Calculated properties

1. MoO3 (space group P4/nmm): WC heat of formation -1.9 eV/atom; vs experimental value: MoO3 (Pnma): formation enthalpy = -745.3 kJ/mol (298 K, Kubaschewski thermochemical tables)
2. ZrTi6Sb6 (space group P6/mmm): vdW-DF2 (remark: doubtful: it includes the strain energy of another functional's geometry) heat of formation -0.3 eV/atom
3. In2Se (space group Cmcm): SOGGA (remark: doubtful: it includes the strain energy of another functional's geometry) heat of formation -0.3 eV/atom
4. IrW3Ta4 (space group Pmmm): DFT (r2SCAN) heat of formation -0.3 eV/atom